Calculations on SnC3O8 [C2/m] with GGA-PBE yield a D_calc of 3.427 g/cm³, a mean distance to the closest neighbouring atom of 1.564 Å, a length of lattice vector a of 10.53 Å, a unit-cell edge length b of 4.878 Å, a lattice constant c of 5.374 Å and a β angle of the conventional unit cell of 96.77 deg.
With HSE06@PBE, we obtain for Cs3KRb2Cl3Br3 [Cmm2] a calculated VBM–CBM gap of 5.35 eV.
With r2SCAN meta-GGA, we obtain for rhombohedral ordered Cd₀.₅Zn₀.₅Te [R3m] a cell volume per atom of 31.8 A^3/atom.
Calculations on ZrSiO4 [I-4m2] with MACE-MPA-0 (machine-learned potential) yield a cell volume per atom of 11.8 A^3/atom. When ZrSiO4 (I41/amd) is measured, the volume is 10.91 Å³/atom (diffraction).
Calculations on orthorhombic ordered Mg₀.₄Zn₀.₆O [Imm2] (ε_biax = -0.5% in the (010) plane) with MACE-MPA-0+D3(BJ) (machine-learned potential) yield a cell volume per atom of 12.0 A^3/atom.
With r2SCAN meta-GGA, we obtain for orthorhombic Mn₂FeCo₃Ni₆ [Pmm2] (ε_biax = +1.6% in the (001) plane) a density of states within about 0.4 eV of the Fermi energy of 0.676 states/eV per atom, a spin polarisation in the vicinity of the Fermi level of -52.29 % and a largest local spin magnetic moment μ_spin of 3.552 μB.
With GGA-PBE, we obtain for RuNi3Si4 [R3] a D_calc of 6.782 g/cm³, a mean distance to the closest neighbouring atom of 2.385 Å, a length of lattice vector a of 6.432 Å, a lattice constant c of 7.985 Å and an average of the 7 shortest interatomic distances from the Ru site of 2.470 Å.
With PBE+D3(BJ), we obtain for hexagonal ordered W₀.₅Mo₀.₅S₂ [P6̄m2] (uniaxially strained by -1% along [11̄00]) a lowest Γ-point phonon frequency excluding acoustic modes (imaginary reported as negative) of 33.05 cm^-1, an average high-frequency dielectric constant of 12.14 and an orientationally averaged refractive index in the long-wavelength limit of 3.485.
With SevenNet-l3i5 (machine-learned potential), we obtain for delta2-MoN (uniaxially strained by +2.25% along [0001]) an E_strained − E_unstrained of 8.629 meV/atom and an applied uniaxial stress (σ > 0 for tension) of 12.23 GPa.
Calculations on wurtzite AlSb [P6₃mc] with PW91 yield a calculated VBM–CBM gap of 0.94 eV. Experiment gives AlSb (F-43m) a band gap of 1.6 eV (300 K).
Calculations on Pb2HfTiO6 [P4/mmm] (at 10 GPa) with GGA-PBEsol yield a length of lattice vector a of 3.973 Å, a lattice constant c of 7.864 Å, a D_calc of 9.853 g/cm³, a mean distance to the closest neighbouring atom of 2.105 Å, a minimum distance from Pb to its nearest neighbors of 2.734 Å and a distance from Pb to its farthest first-shell neighbor of 2.858 Å.
With GGA-PBEsol, we obtain for monoclinic SbAl₃N₂P₂ [Pm] (at 20 GPa) a cell volume per atom of 12.6 A^3/atom.
With SevenNet-0 (machine-learned potential), we obtain for monoclinic ZrW₂MoN₄ [P2/m] (+1.6% axial strain along [100] at fixed cross-section) an E_strained − E_unstrained of 4.435 meV/atom and an applied uniaxial stress (σ > 0 for tension) of 8.122 GPa.
With revTPSS, we obtain for monoclinic ordered Sn₀.₃Ge₀.₄Si₀.₃ [Cm] (ε_biax = +1% in the (112̄0) plane) an E_strained − E_unstrained of 2.140 meV/atom and a mean in-plane normal stress in the tension-positive convention of 1.287 GPa.
Calculations on orthorhombic ordered VW₀.₅Mo₀.₅Te₄ [Pmm2] with TPSS yield a calculated VBM–CBM gap of 0.00 eV.
With rSCAN, we obtain for a 2D sheet of CdBr₂ a formation enthalpy of -1.17 eV atom⁻¹.
With rev-vdW-DF2, we obtain for B1 ZrN (uniaxially strained by -0.8% along [110]) a lowest Γ-point phonon frequency excluding acoustic modes (imaginary reported as negative) of 490.9 cm^-1.
Calculations on hP12-WB2 [P63/mmc] (-0.8% biaxial strain in the (10-10) plane) with PET-OMat-S (machine-learned potential) yield an E_strained − E_unstrained of 2.809 meV/atom and a mean in-plane normal stress in the tension-positive convention of -6.130 GPa.
With HSE06@PBE, we obtain for Cs2HfI6 [Fm-3m] a calculated VBM–CBM gap of 3.29 eV.
Calculations on trigonal Ta₃Ti₂WN₆ [P3] (ε_biax = -1.2% in the (0001) plane) with DFT-LDA yield a cell volume per atom of 10.4 A^3/atom.
Calculations on TaNBr [Cmmm] with GGA-PBE yield a distance from Ta to its farthest first-shell neighbor of 2.091 Å.
Calculations on a 2D sheet of GeSe (-1.6% in-plane uniaxial strain perpendicular to the shortest lattice vector) with HSE06@PBE (remark: doubtful) yield an ionisation energy of 6.48 eV.
Calculations on orthorhombic Ru₃Cu [Pmm2] with PET-OMAD-S (machine-learned potential) (remark: without LO-TO splitting) yield a highest-frequency Γ mode without LO–TO splitting of 256 cm^-1.
With GGA-PBEsol, we obtain for TaNbN [P4/nmm] (+1.6% uniaxial strain along [110]) a cell volume per atom of 13.0 A^3/atom.